orthorhombic calcium zirconium oxide (Pnma) / PBE+D3 / ΔHf -3.4 eV/atom; vs experiment: formation enthalpy -1766.9 kJ/mol (298 K)
rutile zinc difluoride (P4_2/mnm) / DFT-HSE06 / single-crystal elastic constant C33 199 GPa / single-crystal elastic constant C44 37.2 GPa / single-crystal elastic constant C66 81.2 GPa; vs experiment: C33 192.2 GPa, C44 39.5 GPa, C66 80.7 GPa
rock-salt lead(II) telluride / vdW-DF2 (remark: negative for an imaginary frequency, so the structure is unstable in this method) / TO phonon frequency at Γ -32.0 cm^-1; vs experiment: zone-centre TO phonon 32 cm⁻¹
lithium trihydrogen selenite (Pc) / B3LYP (remark: it relaxed far from the starting structure) / unit-cell edge length a 5.551 Å / unit-cell parameter b 8.949 Å / c-axis lattice parameter 7.224 Å / lattice angle β 123.39 °